First-principles data

Calculations on Mg3Zr4NbN8 (R-3m) with r2SCAN, from the optical spectrum yield a Drude plasma energy ħω_p of 4.59 eV.
Calculations on NaBiTe2 (Fd-3m) with r2SCAN+rVV10 yield a mass per unit volume of 6.30 g/cc, a decomposition energy ΔEd (compound minus competing phases) of -58 meV per atom and a crystal binding energy relative to isolated atoms of 2.81 eV per atom.
With HSE06 hybrid DFT, we obtain for GdAlTeO6 (P-31c) a theoretical minimum direct energy gap of 5.65 eV.
Calculations on LaCuO3 (P2_1/c) with r2SCAN+U yield a net spin moment of 0.00 μB/atom.
Calculations on MnTe (F-43m) with r2SCAN+rVV10 yield a ΔEf of -0.54 eV per atom. In the lab, MnTe (P63/mmc) shows a formation enthalpy of -108.7 kJ/mol (powder, 298 K, EMF with liquid electrolyte).
Calculations on Y3Al3Cr2O12 (Ia-3d) with r2SCAN+U yield an energy release (−ΔE) for reaction with water ice of 0.08 eV per molecule.
With r2SCANh, we obtain for CaHgTi2O6 (Cmcm) a clamped-ion dielectric permittivity ε(∞) of 6.02, a lowest zone-centre optical mode frequency of -91 cm^-1 and a maximum zone-center phonon frequency with LO-TO splitting of 811 cm^-1.
With r2SCAN with spin-orbit coupling, we obtain for ordered Cd0.375Zn0.625Br2 (C2) a spin splitting at the top of the valence band with the r2SCAN meta-GGA of 0.000 meV, a coefficient of the k-linear term in the valence-band-edge spin splitting calculated with r2SCAN of 0.01 eV Å, a r2SCAN Rashba fraction of the VBM spin texture of 0.00 %, a conduction-band-edge spin splitting calculated with r²SCAN of 0.000 meV and a r²SCAN linear spin-splitting constant α_CBM of 0.01 eV Å.